{"compound": "monoclinic TaSn4S5Se5", "space_group": "Cm", "method": "MACE-MPA-0 (machine-learned potential)", "remark": "doubtful: it includes the strain energy of another functional's geometry", "energy of formation [eV per atom]": -0.45}
{"compound": "monoclinic La2YScO6", "space_group": "Pm", "system": "neutral La vacancy defect (site 2 of 2), cell size N_atoms = 30", "method": "LAK", "net spin moment of the cell [μB]": 1, "largest spin moment on one atom [μB]": 0.569}
{"compound": "monoclinic Ba2RuO2Se2", "space_group": "C2/m", "system": "(010)-oriented surface, slab thickness = 10.0 Å", "method": "r²SCAN", "mean distance to the nearest neighbour [Å]": 2.255, "distance between the film's outermost nuclei [Å]": 8.634, "shortest distance between two atoms [Å]": 1.795}
{"compound": "Sr2MgAu", "system": "(110) film, about 8 Å thick (on the ordered crystal's own axes), with Cu for the outermost Au", "method": "r²SCAN", "remark": "doubtful", "density of states within about 0.2 eV of the Fermi level [states/eV per atom]": 0.895}
{"compound": "orthorhombic In4Ga2PAs5", "space_group": "Pmm2", "system": "neutral As vacancy defect (site 5 of 5), cell size N_atoms = 24", "method": "HSE", "theoretical widest gap near the Fermi level [eV]": 0.392, "theoretical gap between filled and empty levels [eV]": 0.000}
{"compound": "hexagonal TiCoSn", "space_group": "P63/mmc", "method": "GGA-PBEsol", "volume [Å³ per atom]": 15.1, "observed": "TiCoSn (F-43m): volume = 17.97 Å³/atom (diffraction)"}
{"compound": "tetragonal Ag4TiTe4", "space_group": "I-42m", "method": "optB88-vdW", "volume [Å³ per atom]": 29.6}
{"compound": "orthorhombic ordered PbS0.75Se0.25", "space_group": "Fmm2", "method": "HSE", "theoretical widest gap near the Fermi level [eV]": 0.758, "theoretical gap between filled and empty levels [eV]": 0.758}
{"compound": "trigonal Mg2CdZnO4", "space_group": "P3m1", "system": "(11-20)-oriented surface, slab thickness = 5.0 Å", "method": "MACE-MPA-0 (machine-learned potential)", "surface energy [J/m²]": 1.01}
{"compound": "tetragonal Fe3CoNi12", "space_group": "P4/mmm", "method": "LDA", "remark": "doubtful: it includes the strain energy of another functional's geometry", "energy of formation [eV per atom]": -0.01}
{"compound": "monoclinic Rb4AuICl2", "space_group": "P2/m", "system": "O dopant on a Cl site (site 2 of 2), 1 of 8 replaced", "method": "HSE", "remark": "doubtful", "substitution energy [eV]": 3.12}
{"compound": "monoclinic Mo9Pt2Ag", "space_group": "P2/m", "system": "W dopant on a Mo site (site 2 of 4), 1 of 18 replaced", "method": "HSE", "substitution energy [eV]": 0.14}